DFT results

With PET-OMat-S (machine-learned potential), we obtain for CsCNS in Pnma, No. 62 an average volume per atom of 28.4 A^3/atom. Measurements on CsCNS (Pnma) find a volume of 26.31 Å³/atom (diffraction).